Task: estimate the MACE-MPA-0 (machine-learned potential) result for Ta2Si3C5 (space group R3m).
Answer: formation energy -0.10 eV/atom

Q: What does HSE06@PBE give for 4H-ZnS (space group P63mc, hexagonal) (starting from P63mc structure 2)?
A: The calculated band gap is 3.44 eV.
In the lab, it shows a band gap of 3.85 eV (4H).

Q: What does DFT-r2SCAN give for MoN (molybdenum nitride) (space group P63/mmc, hexagonal) (under uniaxial strain of +2.4% in the [0001] direction)?
A: The volume is 10.1 Å³/atom.
Experiment gives unstrained MoN (P63mc) a volume of 10.01 Å³/atom (diffraction).

Q: What does DFT-PBEsol give for TaNb2VO10 (tantalum niobium vanadium oxide) (space group Pm, monoclinic)?
A: The hole mass (harmonic mean over directions) is 2.267 m_e.

Q: What does DFT-PBE give for Zn2PtGa (space group F-43m)?
A: The calculated band gap is 0.00 eV.

Q: What does PET-OMat-S (machine-learned potential) give for Al2NP (space group Ima2, orthorhombic)?
A: The volume is 15.2 Å³/atom.

Q: What does DFT-r2SCAN give for kieserite-type MgH2SeO5?
A: The lowest optical phonon at the zone centre (negative if imaginary) is 56.91 cm⁻¹.

Task: estimate the PBE+D4 result for a two-dimensional crystal of BN.
Answer: calculated smallest direct gap 4.650 eV

Q: What does PET-OMat-S (machine-learned potential) give for ThC12 (thorium carbide) (space group Fm-3m, cubic)?
A: The volume is 7.6 Å³/atom.

Task: estimate the DFT-PBE result for wurtzite InAs (remark: without LO-TO splitting).
Answer: highest zone-center phonon 201 cm-1
In the lab, InAs (P63mc) shows a highest zone-centre phonon of 217.2 cm⁻¹ (nanostructure, 78 K, Raman scattering).

Task: estimate the Stillinger-Weber (force field) result for Hg7S4Se3 (space group R3m, rhombohedral).
Answer: volume 26.4 Å³/atom

Q: What does AM05 give for Zr2TiSiO8 (space group Cmmm, orthorhombic)?
A: The calculated band gap is 1.50 eV.